formula; symmetry; case; method; volume per atom [A^3/atom]; experiment
ordered Hf0.75Ti0.25S2; P-4m2; -; SevenNet-l3i5 (machine-learned potential); 20.2; -
ordered Zr0.375Ti0.625Si; Pmm2; at 2 GPa; r²SCAN; 15.8; -
perovskite cesium cadmium fluoride; -; -; GGA-PBE; 18.9; -
RDP (rubidium dihydrogen phosphate); I-42d; -; r²SCAN; 13.0; RbH2PO4 (Fdd2): volume = 13.04 Å³/atom (diffraction)